## ZrPd3 (Pm-3m)
DFT-r2SCAN results
E_form: -0.82 eV per atom
experimental value: ZrPd3 (P63/mmc): formation enthalpy = -338 kJ/mol, or -0.875 eV per atom

## La3Ni4Ga4(110) surface (No. 217)
DFT-r2SCAN results
vacuum work function: 2.58 eV

## CeAu2In (Fm-3m), (111) surface
DFT-PBEsol results
surface energy σ: 1.16 J m⁻²

## trigonal Bi2Ge2Te5
rev-vdW-DF2 results
remark: without spin-orbit coupling
theoretical energy gap: 0.53 eV

## KNaSe (Pnma), As on Se's site
the study of a defect (r2SCAN+rVV10, against HSE06's band edges) results
defect formation energy E_f (EF at midgap, most favorable chemical potentials): 0.73 eV

## Na4HfSe4 (No. 137)
r2SCAN+rVV10 results
net magnetization: 0.00 Bohr magnetons per atom

## Ca13Nb3Si8O36 (No. 1)
DFT-r2SCAN results
ρ_calc: 3.41 g/cm^3
E_hull (compound itself excluded from the hull): 12 meV/atom
cohesive energy of the solid: 6.35 eV per atom

## PrHgSn2 (P4/mmm)
r2SCAN+rVV10 results
ρ_calc: 9.31 g/cm^3
E_hull (compound itself excluded from the hull): 7 meV/atom
density of states at the Fermi energy: 0.51 per eV per atom